DFT results

Crystal; Space group; Case; Theory; Remark; Result; experimental value
Cu₃Ga₃Sn₂ intermetallic; P4mm, tetragonal; -; r2SCAN+rVV10; -; calculated bandgap 0.00 eV; -
Au₂CuSn₃ intermetallic; C2/m, monoclinic; +2% uniaxial strain along [010]; MACE-MPA-0 (machine-learned potential); -; "elastic strain energy 1.130 meV/atom; uniaxial tensile stress (negative in compression) 0.824 GPa"; -
face-centered cubic Co; -; -; RPBE; -; "density of states within about 0.2 eV of the Fermi energy 1.192 states/eV per atom; mean carrier speed at the Fermi energy 3.683 10⁵ m/s; spin polarization near the Fermi level -74.38 %; maximum local spin moment 1.694 μ_B"; Co (cubic close-packed (fcc), nanocrystalline, Fm-3m): ordered moment 1.8 μB (film, 21.6 nm, for Co, 300 K, SQUID magnetometry)
SnGe5Si2; R3m; -; DFT (PBE); -; "a 4.102 Å; c lattice constant 40.18 Å; mass per unit volume 4.578 g cm⁻³; average nearest-neighbor distance 2.469 Å; minimum first-shell distance around Ge 2.487 Å; maximum first-shell bond length around germanium 2.679 Å"; -
Ag2Cu7Sn2Bi; P3m1; -; DFT (PBE); -; "mass per unit volume 9.354 g cm⁻³; average nearest-neighbor distance 2.689 Å; a 4.511 Å; c lattice constant 11.15 Å; mean distance d_avg of the 14 nearest atoms from the Bi site 2.999 Å"; -
Na₂PbSn intermetallic; P6₃/mmc, hexagonal; -; DFT (PBE); doubtful; density of states within about 0.2 eV of the Fermi energy 0.375 states/eV per atom; -
MgZn intermetallic; P6₃/mmc, hexagonal; -; PET-OMAD-S (machine-learned potential); -; volume per atom 17.4 Å³ per atom; -
hafnium molybdenum carbide Hf₃MoC₄; R-3m, rhombohedral; +1.5% biaxial strain in the (0001) plane; DFT (PBEsol); -; "density of states within about 0.2 eV of the Fermi energy 0.219 states/eV per atom; elastic strain energy 8.915 meV/atom; half-trace of the in-plane stress tensor (compression negative) 8.025 GPa"; -
yttrium niobium oxide YNbO₄; I-4m2, tetragonal; +1.2% biaxial strain in the (100) plane; DFT (PBEsol); -; volume per atom 14.8 Å³ per atom; unstrained YNbO4 (C2/c): volume 12.22 Å³/atom (diffraction)
Hf; Fm-3m, cubic; -; DFT (PBEsol); -; volume per atom 21.5 Å³ per atom; Hf (P63/mmc): volume 22.38 Å³/atom (diffraction)
Cu₇Co intermetallic; Pmmm, orthorhombic; on the lattice of Fe7Co; vdW-DF-C09; -; "density of states within about 0.2 eV of the Fermi energy 0.560 states/eV per atom; spin polarization near the Fermi level -41.70 %; maximum local spin moment 1.350 μ_B"; -
Fe2InSb; P-6m2; -; DFT (PBE); -; "density of states within about 0.4 eV of the Fermi energy 0.799 states/eV per atom; spin polarization near the Fermi level -26.74 %; maximum local spin moment 2.079 μ_B"; -
cadmium sulfide CdS; P6₃/mmc, hexagonal; +2% biaxial strain in the (11-20) plane; DFT (PBEsol); -; calculated bandgap 0.23 eV; unstrained CdS (phase not stated): band gap 2.4 eV (bulk crystal)
MgZn2O3; Imm2; +3% biaxial strain in the (001) plane, other dimensions held; DFT (PBE); -; "average nearest-neighbor distance 2.031 Å; minimum first-shell distance around Mg 2.023 Å; maximum first-shell bond length around magnesium 2.030 Å"; -
HfS2; Pa-3; -; vdW-DF2; -; energy difference ΔE with respect to the octahedral 1T phase 254.5 meV/atom; -
calcium iron molybdenum oxide Ca₂FeMoO₆; P2₁/c, monoclinic; -1.5% biaxial strain in the (010) plane; SCAN; doubtful; calculated bandgap 0.73 eV; -
HfSSe; -; two-dimensional crystal; DFT (PBE); -; "a 3.706 Å; unit cell dimension b 6.407 Å; average nearest-neighbor distance 2.595 Å; out-of-plane distance between the outermost atoms 3.235 Å"; -
InP₃O₉; Cc, monoclinic; -; PBE+D3(BJ); doubtful; directional harmonic mean hole mass ⟨1/mh*⟩⁻¹ 3.601 m0; -
cobalt aluminum silicide Co₄AlSi; P-6m2, hexagonal; -; DFT (PBEsol); -; net magnetic moment μ 0.00 Bohr magnetons per atom; -
TiSi₂O₆; C222, orthorhombic; -1.6% uniaxial strain along [010]; DFT (PBE); -; volume per atom 15.9 Å³ per atom; -
α-Sn₂P₂O₇; -; -1.5% biaxial strain in the (001) plane; DFT (PBEsol); -; calculated bandgap 3.12 eV; -
MgBrI; P3m1, trigonal; -0.8% uniaxial strain along [11-20]; PBE+D3(BJ); -; "elastic strain energy 0.325 meV/atom; uniaxial tensile stress (negative in compression) -0.405 GPa"; -
Cd5ZnS6; P3m1; -1% biaxial strain in the (0001) plane; DFT (PBEsol); -; out-of-plane strain normal to (0001) 0.865 %; -
lithium manganese arsenide LiMnAs; P4/nmm, tetragonal; -; r2SCAN meta-GGA; -; maximum local spin moment 3.877 μ_B; ordered moment 3.72 μB (for Mn, at 1.6 K, by neutron diffraction, on a powder)
TiTaSiGe; Pmmm, orthorhombic; -1% biaxial strain in the (010) plane; LDA (VWN); -; calculated bandgap 0.00 eV; -
indium gallium selenide InGa₃Se₄; P3m1, trigonal; on the lattice of InGa3S4; PBE+D3(BJ); -; "average nearest-neighbor distance 2.460 Å; mean distance d_avg of the 3 nearest atoms from the Se site 2.468 Å"; -
magnesium zinc oxide MgZnO₂; P3m1, trigonal; -2% biaxial strain in the (10-10) plane; PET-OMAD-S+D3(BJ) (machine-learned potential); -; volume per atom 11.4 Å³ per atom; -
rutile SnO₂; P4₂/mnm, tetragonal; +2% biaxial strain in the (001) plane, other dimensions held; HSE06@PBE; -; calculated minimum direct band gap 2.334 eV; unstrained SnO2 (P42/mnm): band gap 3.6 eV (300 K, optical)
ZrSi₃O₈; C2/m, monoclinic; -; HSE06@PBE; -; calculated bandgap 5.12 eV; -
LaAgOSe; I4₁md, tetragonal; -; SevenNet-0 (machine-learned potential); -; lowest Γ-point phonon frequency excluding acoustic modes (imaginary reported as negative) -71.77 1/cm; -
A-Gd₂O₃; -; -1.5% uniaxial strain along [1-100]; rigid-ion Morse (force field); -; volume per atom 14.9 Å³ per atom; unstrained Gd2O3 (Ia-3): volume 15.70 Å³/atom (diffraction)
manganese cobalt nitride Mn₂Co₂N; P4/mmm, tetragonal; -; PET-OMat-S (machine-learned potential); -; lowest Γ-point phonon frequency excluding acoustic modes (imaginary reported as negative) 114.5 1/cm; -